Q: What does r²SCAN give for Y2RuO6 in P-3m1?
A: The theoretical electronic band gap is 0.00 eV.

Task: estimate the r2SCAN+U result for MnVO4 in No. 8.
Answer: shear modulus G 53 GPa and E 136 GPa

Q: What does r²SCAN give for Os2TaAl(1 1 1) in No. 225?
A: The surface energy per unit area is 3.75 J/m2.

Task: estimate the r²SCAN result for B4O3N2 in No. 43.
Answer: theoretical electronic band gap 5.19 eV

Q: What does HSE06 give for Tl2MgO4 in No. 227?
A: The theoretical direct gap Eg^dir is 1.70 eV.

Q: What does r²SCAN give for NbIr2Zn in I4/mmm?
A: The bulk modulus K is 262 GPa.

Q: What does r²SCAN give for K2Na3B3 in No. 2?
A: The volume is 32.6 Å³ per atom.

Task: estimate the r²SCAN result for ordered Cs0.5Rb0.5Au in No. 142.
Answer: enthalpy of formation -0.29 eV atom⁻¹

Q: What does PET-MAD, harmonic, on a structure that the potential relaxed and DFT didn't give for In2WN4 in No. 74?
A: The wavenumber of the lowest-lying q = 0 optical phonon computed with an ML potential (negative for an unstable mode) is 80 cm^-1, the maximum phonon frequency at Γ from a machine-learned interatomic potential (no NAC) is 873 cm^-1, the MLIP-predicted frequency of the softest cell-doubling mode (negative for an unstable mode) is 64 cm^-1, the wavenumber of the largest imaginary mode from a machine-learned force field (written as negative, 0 if absent) is 0 cm^-1, the highest phonon frequency from a machine-learned interatomic potential is 878 cm^-1 and the average vibrational frequency calculated with a machine-learned force field is 352 cm^-1.

Task: estimate the GW (G0W0 from r2SCAN) result for Na2Se2O7 in No. 43.
Answer: theoretical electronic band gap 7.17 eV

Q: What does HSE06 give for K2MgH4 in No. 139?
A: The theoretical direct gap Eg^dir is 4.92 eV.

Q: What does r²SCAN give for CoRh2 in No. 71?
A: The enthalpy of formation is 0.06 eV atom⁻¹.

Q: What does r²SCAN give for GaHf2O4 in Pm?
A: The volume is 13.6 Å³ per atom.

Task: estimate the r²SCAN result for Sr3Y2Si3 in No. 15 (remark: the magnetic order is undecided).
Answer: total magnetic moment per atom 0.01 μ_B/atom

Q: What does r²SCAN give for YReFe2B2 in No. 166?
A: The bulk modulus K is 164 GPa.

Task: estimate the r2SCAN+rVV10 result for HgBeO2 in P1.
Answer: enthalpy of formation -1.68 eV atom⁻¹

Q: What does r2SCAN+rVV10 give for NiCo3S4 in No. 121?
A: The theoretical electronic band gap is 0.00 eV.

Task: estimate the r²SCAN result for AgAlTe2 in No. 26.
Answer: volume 30.7 Å³ per atom
In experiments on AgAlTe2 (I-42d), the volume is 29.31 Å³/atom (diffraction).

Q: What does r²SCAN give for Ta2B in No. 140?
A: The theoretical density is 15.20 g/cc, the formation energy with respect to competing phases is 33 meV atom⁻¹, the atomisation energy per atom is 7.95 eV atom⁻¹ and the total DOS at the Fermi energy is 0.44 per eV per atom.
Experiment gives it a density of 15.24 g/cm³ (X-ray density).

Task: estimate the HSE06 result for Li2GeIrO6 in No. 34.
Answer: theoretical electronic band gap 1.92 eV

Q: What does r²SCAN give for Si3B10C in No. 8?
A: The volume is 9.7 Å³ per atom.

Q: What does r2SCAN+DMFT at 600 K with a fixed double counting, paramagnetic give for TaFe4Si in No. 36 (double counting: fixed, kelvin: 600)?
A: The paramagnetic DMFT band gap is 0.0 eV and the maximum instantaneous local moment along a single axis (DMFT) is 2.24 Bohr magnetons.

Q: What does r²SCAN give for Ba4Mo3TcO12 in No. 229?
A: The volume is 13.3 Å³ per atom.

Task: estimate the r²SCAN result for RbFeO2 in No. 190.
Answer: total magnetic moment per atom 0.00 μ_B/atom

Q: What does r²SCAN give for Cs2ZnSi in No. 63?
A: The total magnetic moment per atom is 0.00 μ_B/atom.

Task: estimate the PBEsol+DMFT at 600 K with a fixed double counting, paramagnetic result for Ti5FePd14 in No. 83 (double counting: fixed, bands: pbesol, kelvin: 600).
Answer: paramagnetic DMFT band gap 0.0 eV, DMFT mass enhancement 1/Z 2.40, DMFT Sommerfeld coefficient Cel/T per formula unit 76.7 mJ/(mol K²), maximum persistent local magnetic moment along one axis in the paramagnetic state (DMFT) 1.67 Bohr magnetons and maximum instantaneous local moment along a single axis (DMFT) 2.30 Bohr magnetons

Q: What does HSE06 give for Be13C5N2 in No. 123?
A: The theoretical electronic band gap is 2.40 eV.

Q: What does r²SCAN give for Ni3Pd11Sb2(0 1 0) in No. 59?
A: The surface energy per unit area is 1.49 J/m2.

Q: What does r²SCAN give for TiMn in No. 221?
A: The theoretical density is 6.15 g/cc, the formation energy with respect to competing phases is -21 meV atom⁻¹, the atomisation energy per atom is 4.08 eV atom⁻¹ and the total DOS at the Fermi energy is 0.87 per eV per atom.

Task: estimate the r²SCAN result for Ta5B3 in No. 63.
Answer: enthalpy of formation -0.67 eV atom⁻¹

Task: estimate the r²SCAN result for Mn2Pd4As(1 1 2) in No. 115.
Answer: surface energy per unit area 1.15 J/m2

Q: What does r2SCAN+rVV10 give for WZn3As4 in No. 31?
A: The theoretical density is 6.26 g/cc, the formation energy with respect to competing phases is 202 meV atom⁻¹ and the atomisation energy per atom is 3.18 eV atom⁻¹.